Simulation summary

InAl2As2Sb [Pm] was studied in HSE12, where its theoretical widest gap near the Fermi level equals 1.076 eV and its theoretical gap between filled and empty levels equals 1.076 eV. Within HSE06 hybrid DFT, zinc tungsten oxide [P2/c] is found to have a theoretical widest gap near the Fermi level of 4.525 eV and a theoretical gap between filled and empty levels of 4.525 eV. Within HSE06 hybrid DFT, neutral antisite Sr on the Ti sublattice (Sr(Ti)) in tetragonal strontium titanium trioxide [I4/mcm] (supercell of 40 atoms) (remark: doubtful: the cell isn't fully relaxed) is found to have a theoretical widest gap near the Fermi level of 2.479 eV, a theoretical gap between filled and empty levels of 2.479 eV, a net spin moment of the cell of 2 μB and a largest spin moment on one atom of 0.489 μB. Measurements on undoped SrTiO3 (perovskite, I4/mcm) find a band gap of 3.26 eV (single crystal, 3 K, optical absorption). Ba3YSb3 [C2/c] was studied in MS0, where its theoretical widest gap near the Fermi level equals 0.582 eV and its theoretical gap between filled and empty levels equals 0.582 eV. Within HSE06 hybrid DFT, FrLiWO4 [I-4] is found to have a theoretical widest gap near the Fermi level of 5.980 eV and a theoretical gap between filled and empty levels of 5.980 eV. Within EV93, Al-site Sn (Sn(Al)) (6-fold site) in a sheet of dialuminum trisulfide (1 of 8 replaced) is found to have a theoretical widest gap near the Fermi level of 1.637 eV and a theoretical gap between filled and empty levels of 0.000 eV. Within HSE06+D3(BJ), the neutral S vacancy (V(S)) (site 1 of 3) in ordered MoS1.5Te0.5 [P2/m] (supercell of 24 atoms) is found to have a theoretical widest gap near the Fermi level of 0.301 eV and a theoretical gap between filled and empty levels of 0.301 eV. Within M11, the neutral Ni vacancy (V(Ni)) in Pd3NiS4 [P42/m] (supercell of 32 atoms) (remark: doubtful: the run may have ended in a false, metastable or unconverged electronic or spin state) is found to have a theoretical widest gap near the Fermi level of 1.119 eV and a theoretical gap between filled and empty levels of 0.000 eV. F-site Br (Br(F)) in K2TlGaF6 [R-3] (1 of 18 replaced) was studied in TPSSh, where its theoretical widest gap near the Fermi level equals 5.491 eV and its theoretical gap between filled and empty levels equals 5.491 eV. Within HISS, ordered Cd0.625Hg0.375Te [Cm] is found to have a theoretical widest gap near the Fermi level of 1.038 eV and a theoretical gap between filled and empty levels of 1.038 eV. ordered Cd0.75Zn0.25S0.25Se0.75 [P3m1] was studied in GW (G0W0@r2SCAN), where its theoretical widest gap near the Fermi level equals 1.593 eV and its theoretical gap between filled and empty levels equals 1.593 eV. Within GLLB-SC, 2H β-CuCNS is found to have a theoretical widest gap near the Fermi level of 3.527 eV and a theoretical gap between filled and empty levels of 3.527 eV. In experiments on it, the band gap is 3.6 eV. Cs-site Rb (Rb(Cs)) in CsTlIn2I4 [P2/m] (1 of 4 replaced) was studied in RS-DDH, where its theoretical widest gap near the Fermi level equals 3.115 eV and its theoretical gap between filled and empty levels equals 3.115 eV. Within HSE06 hybrid DFT, As-site S (S(As)) (site 2 of 4) in BaIn2As2 [P2/m] (1 of 16 replaced) is found to have a theoretical widest gap near the Fermi level of 0.453 eV and a theoretical gap between filled and empty levels of 0.000 eV. Al8PAs3Sb4 [Pm] was studied in PBEsol+D3(BJ), where its theoretical widest gap near the Fermi level equals 0.642 eV and its theoretical gap between filled and empty levels equals 0.642 eV. Ra2MnF6 [P-3m1] was studied in RS-DDH, where its theoretical widest gap near the Fermi level equals 7.032 eV, its theoretical gap between filled and empty levels equals 7.032 eV and its largest spin moment on one atom equals 4.639 μB. Within DD-PBE0, chalcopyrite silver gallium disulfide [I-42d] is found to have a theoretical widest gap near the Fermi level of 2.062 eV and a theoretical gap between filled and empty levels of 2.062 eV. In experiments on it, the band gap is 2.7 eV (77 K, photoluminescence excitation). Within r2SCAN+rVV10, neutral antisite Ga on the Ta sublattice (Ga(Ta)) in gallium orthotantalate [Pnc2] (supercell of 24 atoms) is found to have a theoretical widest gap near the Fermi level of 3.380 eV and a theoretical gap between filled and empty levels of 0.447 eV. Experiment gives undoped GaTaO4 (P2/c) a band gap of 4.61 eV (powder, diffuse reflectance). Within mBEEF, Cd substituting for Au in KAuC2 [P4/mmm] (1 in 8) is found to have a theoretical widest gap near the Fermi level of 1.971 eV and a theoretical gap between filled and empty levels of 0.000 eV. Within HSE06 hybrid DFT, In substituting for Pb in Pb2Bi2Se5 [P-3m1] (1 in 8) is found to have a theoretical widest gap near the Fermi level of 0.595 eV, a theoretical gap between filled and empty levels of 0.121 eV, a net spin moment of the cell of 1 μB and a largest spin moment on one atom of 0.243 μB. In-site Cr (Cr(In)) in thortveitite-type indium digermanate (1 of 6 replaced) was studied in GW (G0W0@HSE06), where its theoretical widest gap near the Fermi level equals 3.975 eV and its theoretical gap between filled and empty levels equals 3.975 eV. As measured, undoped In2Ge2O7 (C2/m) has a band gap of 4.43 eV. La3NOS2 [C2/m] was studied in GW (G0W0@r2SCAN), where its theoretical widest gap near the Fermi level equals 2.979 eV and its theoretical gap between filled and empty levels equals 2.979 eV. The neutral O vacancy (V(O)) (next to 1 As and 1 Fe) in H2CuFe2As2O10 [P-1] (supercell of 34 atoms) was studied in r2SCAN meta-GGA (remark: not the ground state), where its theoretical widest gap near the Fermi level equals 0.821 eV and its theoretical gap between filled and empty levels equals 0.821 eV. Within B1WC, Li-site Co (Co(Li)) (site 3 of 3) in beta-trilithium tantalate (1 of 12 replaced) is found to have a theoretical widest gap near the Fermi level of 3.045 eV, a theoretical gap between filled and empty levels of 3.045 eV, a net spin moment of the cell of 2 μB and a largest spin moment on one atom of 1.977 μB. As measured, undoped Li3TaO4 (C2/c) has a smallest direct gap of 4.85 eV (diffuse reflectance). Within GW (G0W0@r2SCAN), Br substituting for O (site 1 of 6) in Bi2S3O12 [C2/c] (1 in 24) (remark: doubtful) is found to have a theoretical widest gap near the Fermi level of 2.898 eV. Within B1WC, In3P2Sb [P3m1] is found to have a theoretical widest gap near the Fermi level of 0.341 eV and a theoretical gap between filled and empty levels of 0.341 eV. Within HSE06 hybrid DFT, ordered ZnS0.25Se0.25Te0.5 [I-4] is found to have a theoretical widest gap near the Fermi level of 2.338 eV and a theoretical gap between filled and empty levels of 2.338 eV. ordered Mg0.5Cd0.25Zn0.25Te [Cm] was studied in DD-RSH-CAM, where its theoretical widest gap near the Fermi level equals 2.660 eV and its theoretical gap between filled and empty levels equals 2.660 eV. P-site As (As(P)) (next to 3 Al and 1 Ga) in Ga2AlPSb2 [P1] (1 of 6 replaced) was studied in HSE06 hybrid DFT, where its theoretical widest gap near the Fermi level equals 0.905 eV and its theoretical gap between filled and empty levels equals 0.905 eV. The neutral Bi vacancy (V(Bi)) (site 1 of 3) in bismuth sulphide [P-1] (supercell of 30 atoms) was studied in r2SCAN+D3(BJ), where its theoretical widest gap near the Fermi level equals 1.000 eV and its theoretical gap between filled and empty levels equals 0.000 eV. When undoped Bi2S3 (Pnma) is measured, the band gap is 1.28 eV. Within HSE06 hybrid DFT, Mg2Pb3S3Se2 [C2/m] is found to have a theoretical widest gap near the Fermi level of 1.019 eV and a theoretical gap between filled and empty levels of 1.019 eV. Ni-site Au (Au(Ni)) in Rb2Co2NiS4 [Fmmm] (1 of 4 replaced) was studied in HSE06 hybrid DFT, where its theoretical widest gap near the Fermi level equals 1.074 eV, its theoretical gap between filled and empty levels equals 1.074 eV, its net spin moment of the cell equals 9 μB and its largest spin moment on one atom equals 1.101 μB.